Computed values

pyrite-type PtSb2; r²SCAN+rVV10; formation energy per atom -0.53 eV per atom [measured: formation enthalpy -159.6 kJ/mol (powder, high-temperature direct synthesis calorimetry)]
hexagonal LiF·3H2O (space group #182); r²SCAN+rVV10; formation energy per atom -1.42 eV per atom
RhIr2B3 (space group P63/mmc); r2SCAN meta-GGA; formation energy per atom -0.30 eV per atom
rhombohedral Cu10Gd2P7 (space group #166); r2SCAN meta-GGA; formation energy per atom -0.43 eV per atom
AgTiCl6 (space group P21); r²SCAN+U; formation energy per atom -1.23 eV per atom
Hg3Ga4Se9 (space group P1); r²SCAN+rVV10; formation energy per atom -0.54 eV per atom
KVO3 (space group R-3); r²SCAN+U; formation energy per atom -2.31 eV per atom [measured: KVO3 (orthorhombic, Pbcm): formation enthalpy -1170 kJ/mol]
orthorhombic Hg2Na10O7 (space group #42); r2SCAN meta-GGA; formation energy per atom -1.18 eV per atom
rhombohedral AlPO4 (space group #148); r²SCAN+rVV10; formation energy per atom -2.85 eV per atom [measured: AlPO4 (phase not stated): formation enthalpy -1733.8 kJ/mol (single crystal, 298 K)]
tetragonal H2O2 (space group #92); r²SCAN+rVV10; formation energy per atom -0.56 eV per atom
monoclinic Sn2OF5 (space group #12); GGA-PBE; formation energy per atom -2.26 eV per atom
CrSe2 (space group Pnnm); r2SCAN meta-GGA; formation energy per atom -0.66 eV per atom